With HSE06 hybrid DFT, we obtain for tetragonal SrO2 in I4/mmm a cell volume per atom of 14.0 A^3/atom. In experiments on it, the volume is 13.76 Å³/atom (diffraction). Calculations on orthorhombic VTi2O4 in Imma with r²SCAN+U yield a cell volume per atom of 11.0 A^3/atom. With r2SCAN meta-GGA, we obtain for tetragonal Pt7TiSr2As3 in I-4m2 a cell volume per atom of 18.7 A^3/atom. With r²SCAN+U+rVV10, we obtain for ZrMoO4 in I41/amd a cell volume per atom of 10.5 A^3/atom.